monoclinic Cu2HgSiS4 (Pc, No. 7), +3% [001]/[010] shear strain by r²SCAN => strain energy 1.481 meV/atom, tangential stress 0.821 GPa
MgZn3S2Se2 (R3m) by HSE => average volume per atom 18.0 Å³ per atom
monoclinic Ag2CaCl4 (C2/m, No. 12) by r²SCAN => average distance from the Ag site to its 4 nearest neighbors 2.640 Å
trigonal Rb2YScS4 (P-3m1, No. 164) by PET-MAD-S 1.6 (machine-learned potential) => incompressibility 48 GPa
rhombohedral AsScSeTe2 (R-3m, No. 166) by optPBE-vdW => CBM effective mass 0.09 m₀
tetragonal Sr2Cr3As2O2 (I-4m2, No. 119) by GGA-PBEsol => density of states N(E) averaged over approximately E_F ± 0.2 eV 0.491 states/eV per atom, spin polarization ratio near the Fermi energy 44.27 %, highest spin moment of any atom 2.701 Bohr magnetons [experiment: Sr2Cr3As2O2 (I4/mmm): ordered moment = 3.1 μB (for Cr, 4 K, neutron powder diffraction)]
tetragonal Rh2ZnGa (P4/mmm, No. 123) by r²SCAN => lowest zone-centre optic mode frequency (negative when imaginary) 128.2 1/cm
monoclinic PbZn3Se2Te2 (Pm, No. 6) by DD-r2SCANH => calculated direct gap E_g,dir 2.465 eV